Simulation summary

1. cubic lanthanum aluminate [Pm-3m, cubic], (001)-plane biaxial strain: +0.75%: PBEsol mean atomic volume 10.9 Å³/atom; vs experiment: unstrained LaAlO3 (Pm-3m): volume = 11.11 Å³/atom (diffraction)
2. MoS<sub>4</sub>V, freestanding sheet, uniaxially strained in-plane by +1.6%, normal to a shortest lattice vector: PBEsol work function 5.99 eV
3. AgAlTe<sub>2</sub> (silver aluminum telluride) [Pm, monoclinic], uniaxial strain ∥ [100]: +1.5%: PET-OMat-S (machine-learned potential) mean atomic volume 28.6 Å³/atom; vs experiment: unstrained AgAlTe2 (I-42d): volume = 29.31 Å³/atom (diffraction)
4. 1T-TaSe2 [P-3m1], +2% biaxial strain in the (0001) plane: PBEsol N(E) within ~0.2 eV of E<sub>F</sub> 0.566 states/eV per atom, average Fermi velocity 4.853 10⁵ m/s
5. PbSeSnTe [P4/mmm, tetragonal], (001)-plane biaxial strain: -2%: PET-OMat-S (machine-learned potential) E<sub>strain</sub> 9.686 meV per atom, average in-plane stress (tensile positive) -2.582 GPa
6. WS<sub>3</sub> (tungsten trisulfide) [P4/nmm, tetragonal], at p = 4.5 GPa: PBE+D3(BJ) calculated bandgap energy 0.00 eV
7. YNbO4 [Cmmm], at 2.5 GPa: PBE mean atomic volume 13.3 Å³/atom; vs experiment: YNbO4 (C2/c) at ambient pressure: volume = 12.36 Å³/atom (diffraction)
8. Co<sub>2</sub>NiRuSi<sub>8</sub> [Cm, monoclinic], uniaxial strain ∥ [001]: +2%: PBEsol mean atomic volume 13.3 Å³/atom
9. Bi<sub>3</sub>CoHf<sub>5</sub> [P6<sub>3</sub>/mcm, hexagonal]: PBE lattice parameter a 8.824 Å, cell parameter along the c axis 5.805 Å
10. Ba<sub>3</sub>F<sub>10</sub>V [Cmcm, orthorhombic]: PBE+U lattice parameter a 11.00 Å, lattice parameter b 13.35 Å, cell parameter along the c axis 5.994 Å
11. wurtzite InN [P63mc]: PBEsol lowest zone-center optical phonon frequency (negative if imaginary) 83.47 cm^-1
12. ordered WS<sub>1.25</sub>Se<sub>0.75</sub> [Pm, monoclinic]: HSE06@PBE calculated direct band gap 1.610 eV
13. WMoS4, sheet, +3% uniaxial strain in its plane, at right angles to a shortest lattice vector: LDA (remark: without LO-TO splitting) maximum zone-center phonon frequency (no LO-TO splitting) 460 cm^-1
14. fcc ruthenium: PET-OMat-S (machine-learned potential) bulk modulus K 293 GPa; vs experiment: Ru (P63/mmc): bulk modulus = 320.8 GPa (300 K)
15. TiTe (titanium monotelluride) [F-43m, cubic]: WC total magnetic moment per atom 0.99 μB/atom
16. S<sub>8</sub>Sn<sub>3</sub>V [P2/m, monoclinic]: PBE+D3(BJ) shortest bond length from S to its first coordination sphere 2.363 Å, longest center-to-vertex distance in the S coordination polyhedron 2.597 Å
17. CrNiSe<sub>2</sub> [P-3m1, trigonal]: MACE-MPA-0 (machine-learned potential) mean atomic volume 16.9 Å³/atom
18. Co<sub>6</sub>MoTi [P4/mmm, tetragonal]: PBE formation energy per atom -0.16 eV per atom
19. AuIn [P4/mmm, tetragonal]: PET-OMat-S (machine-learned potential) formation energy per atom -0.13 eV per atom; vs experiment: AuIn (phase not stated): formation enthalpy = -10.8 kcal/mol, or -0.234 eV/atom (298.15 K)
20. SnSe (tin selenide) [P6<sub>3</sub>/mmc, hexagonal]: r²SCAN+rVV10 N(E) within ~0.2 eV of E<sub>F</sub> 0.156 states/eV per atom, average Fermi velocity 6.047 10⁵ m/s
21. ordered AlP<sub>0.25</sub>As<sub>0.75</sub> [Pmm2, orthorhombic]: PBE+D3(BJ) formation energy per atom -0.46 eV per atom
22. GaSi<sub>2</sub>Sr [P4/mmm, tetragonal], at p = 0.5 GPa: PBE+SOC mean atomic volume 21.1 Å³/atom
23. Hf<sub>3</sub>N<sub>2</sub> [R3m, rhombohedral]: CHGNet 0.3.0 (machine-learned potential) mean atomic volume 14.1 Å³/atom
24. CuRuTi<sub>2</sub> [P4mm, tetragonal]: PBE (remark: doubtful: it includes the strain energy of another functional's geometry) formation energy per atom -0.19 eV per atom
25. AsO<sub>4</sub>P [Pnma, orthorhombic], (001)-plane biaxial strain: -2.4%: PBE+D3(BJ) E<sub>strain</sub> 4.693 meV per atom, average in-plane stress (tensile positive) -2.550 GPa
26. Ge<sub>4</sub>PbSi<sub>2</sub>Sn [Fmm2, orthorhombic], (001)-plane biaxial strain: -4.5%: PBEsol lattice parameter a 7.890 Å, lattice parameter b 7.943 Å, cell parameter along the c axis 12.30 Å, volumetric mass density 5.797 g/cm^3, mean NN distance 2.458 Å, shortest bond length from Pb to its first coordination sphere 2.599 Å
27. phenacite-type germanium nitride, relaxed from P63: SevenNet-0 (machine-learned potential) ΔE relative to P63/m 0.00 meV per atom
28. AlIn<sub>5</sub>P<sub>6</sub> [Pm, monoclinic], (001)-plane biaxial strain: +2%: PBE longest center-to-vertex distance in the In coordination polyhedron 2.658 Å, out-of-plane strain normal to (001) -1.050 %
29. alpha-quartz SiO2 [P3121], -1% uniaxial strain along [0001]: non-SCC DFTB (tight binding) E<sub>strain</sub> 0.253 meV per atom, σ<sub>uniaxial</sub> (tensile > 0) -0.676 GPa
30. ordered Sn<sub>2.5</sub>Ge<sub>0.5</sub>C<sub>2</sub> [R3m, rhombohedral], (0001)-plane biaxial strain: -0.75%: LDA N(E) within ~0.2 eV of E<sub>F</sub> 0.206 states/eV per atom
31. CuGaO<sub>8</sub>W<sub>2</sub> [P2, monoclinic], (100)-plane biaxial strain: +0.75%: PBEsol effective mass of electrons 1.53 m₀
32. As (arsenic) [Pm-3m, cubic]: PBE mean atomic volume 20.4 Å³/atom; vs experiment: As (R-3m): volume = 21.52 Å³/atom (299 K, diffraction)